[DFT-PBEsol] trigonal AlBN2 [No. 156], under 4 GPa pressure: volume = 8 Å³/atom
[DFT-r2SCAN] clausthalite (lead selenide): volume = 29 Å³/atom; vs experiment: volume = 28.67 Å³/atom (298 K, diffraction)
[DFT-PBE] hexagonal BaAgAs [No. 194]: volume = 29 Å³/atom; vs experiment: volume = 27.32 Å³/atom (diffraction)
[DFT (LDA)] trigonal Se [P3121], +3% biaxial strain in the (0001) plane (remark: doubtful: it relaxed to a cell whose proportions differ from the given one's by over 8%): volume = 24 Å³/atom; vs experiment: unstrained Se (P3121): volume = 26.10 Å³/atom (diffraction)
[DFT-r2SCAN] Ti3VSi8 [Amm2]: volume = 14 Å³/atom
[r2SCAN+D3(BJ)-ATM] monoclinic TaIrO4 [No. 14], under 20 GPa pressure: volume = 10 Å³/atom
[PET-OMat-S (machine-learned potential)] trigonal In2AlAsSb2 [No. 156]: volume = 32 Å³/atom
[DFT-PBE] orthorhombic TaOS [No. 31], under 3 GPa pressure: volume = 15 Å³/atom
[PET-OMat-S (machine-learned potential)] hexagonal LaCeBr6 [No. 174]: volume = 32 Å³/atom
[PET-MAD-S 1.6 (machine-learned potential)] monoclinic Ga2AlBP4 [No. 6], (001) biaxial strain, ε = -3%: volume = 17 Å³/atom
[DFT-PBEsol] tetragonal Sn2PbSi [No. 115]: volume = 32 Å³/atom
[PET-OMAD-S (machine-learned potential)] tetragonal ordered AgGa0.5Al0.5S2 [No. 82]: volume = 21 Å³/atom
[DFT-PBE] pre-perovskite lead titanate, (001) biaxial strain, ε = +1.5%: volume = 16 Å³/atom; vs experiment: unstrained PbTiO3 (I4/m): volume = 14.65 Å³/atom (293 K, diffraction)
[PBE+D3] tetragonal CsAgF2 [No. 123]: volume = 22 Å³/atom
[SevenNet-0 (machine-learned potential)] tetragonal HfTa2Nb2N5 [No. 107], (001) biaxial strain, ε = -0.75%: volume = 11 Å³/atom
[DFT-PBE] monoclinic RuCoNi2Si8 [No. 10], (001) biaxial strain, ε = -2.4%: volume = 13 Å³/atom